{"formula": "lonsdaleite silicon", "xc": "LAK", "volume per atom [Å3/atom]": 20.4, "experimental value": "Si (Fd-3m): volume 20.02 Å³/atom (diffraction)"}
{"formula": "CLi", "sg": "Immm, orthorhombic", "case": "under 4 GPa pressure", "xc": "PET-OMat-S+D3(BJ) (machine-learned potential)", "volume per atom [Å3/atom]": 10.3, "experimental value": "CLi (Immm) at ambient pressure: volume 11.99 Å³/atom (diffraction)"}
{"formula": "AgAl3", "sg": "Cmmm, orthorhombic", "xc": "PET-OMat-S (machine-learned potential)", "volume per atom [Å3/atom]": 16.8}
{"formula": "CTaV", "sg": "P3m1, trigonal", "xc": "r²SCAN", "volume per atom [Å3/atom]": 12.4}